ordered RbI0.5Cl0.5 (P4/mmm); PBE+D3; volume: 45.9 Å³/atom
ordered InP0.5As0.5 (I-42d); DFT (PBEsol); volume: 26.8 Å³/atom
CdTe; r2SCAN meta-GGA; volume: 35.0 Å³/atom [measured: volume 34.01 Å³/atom (diffraction)]
niningerite (MgS), at a pressure of 15 GPa; PET-MAD-S 1.6 (machine-learned potential); volume: 15.3 Å³/atom [measured: MgS (Fm-3m) at ambient pressure: volume 17.61 Å³/atom (diffraction)]